InBSH4 (F-43m, No. 216) by PBE -> density of states N(E) averaged over approximately E_F ± 0.2 eV 0.130 states/eV per atom
ordered GaP0.375As0.625 (R3m, No. 160) by PET-MAD-S 1.6+D3(BJ) (machine-learned potential) -> cell volume per atom 21.5 Å³/atom
Li7TaO6 (R3, No. 146), -1% uniaxial strain along [0001] by MACE-MPA-0 (machine-learned potential) -> E_strain 0.417 meV per atom, uniaxial tensile stress (negative in compression) -1.387 GPa
In2MgPb (P63/mmc, No. 194), on the lattice of Na2MgPb by PBEsol -> mean distance to the closest neighbouring atom 3.104 Å, average of the 11 shortest interatomic distances from the In site 3.381 Å
KGdCr2O6 (P4/mmm, No. 123) by SCAN -> magnetic moment 1.10 Bohr magnetons per atom
Ba2TiO4 (I4/mmm, No. 139) by SCAN -> cell volume per atom 15.4 Å³/atom [experiment: Ba2TiO4 (P21/c): volume 17.61 Å³/atom (diffraction)]
RuMo (Cmmm) by PBE (remark: doubtful: it relaxed to a cell whose proportions differ from the given one's by over 8%) -> cell volume per atom 14.9 Å³/atom
Ru2NiGe2Si (P3m1, No. 156) by PBEsol -> cell volume per atom 12.9 Å³/atom
CdTe5 (Pmna, No. 53), +1% uniaxial strain along [010] by PBE+D3(BJ) -> lattice constant a 7.863 Å, unit-cell parameter b 6.179 Å, cell length c 7.644 Å, density 6.711 g/cm³, mean distance to the closest neighbouring atom 3.014 Å, d_min(Cd–first shell) 3.075 Å
luzonite-type In0.25Ga0.75As by r2SCAN+D4 -> computed energy band gap 0.64 eV [experiment: In0.25Ga0.75As (alloy, F-43m): band gap 1.18 eV (film, strained on GaAs, optical measurement)]
ordered Si1.5Ge0.5C (Cm, No. 8) by AM05 (remark: doubtful: it includes the strain energy of another functional's geometry) -> formation enthalpy 0.18 eV atom⁻¹
zinc-blende ZnS (F-43m) by PBE -> formation enthalpy -0.82 eV atom⁻¹ [experiment: formation enthalpy -205.98 kJ/mol (298 K, more stable of two crystalline forms)]
SiO2 (C2/c, No. 15), +1.6% biaxial strain in the (010) plane, other dimensions held by PBEsol -> average electron effective mass 0.54 m₀ [experiment: SiO2 (amorphous): electron mass 0.5 m_e (film, tunnelling effective mass, thermally grown thin oxide, Fowler-Nordheim tunnelling)]
PbCd3Se2Te2 (R3m, No. 160) by r²SCAN (remark: doubtful) -> density of states N(E) averaged over approximately E_F ± 0.2 eV 0.082 states/eV per atom
CuMn4FeS8 (F-43m) by PBEsol -> magnetic moment 0.54 Bohr magnetons per atom
NaY2ScS4 (C2/m, No. 12), +3% uniaxial strain along [010] by PBE (remark: doubtful: the average over energy may be far from the value at the Fermi level itself, and can even change the other way) -> density of states N(E) averaged over approximately E_F ± 0.2 eV 0.361 states/eV per atom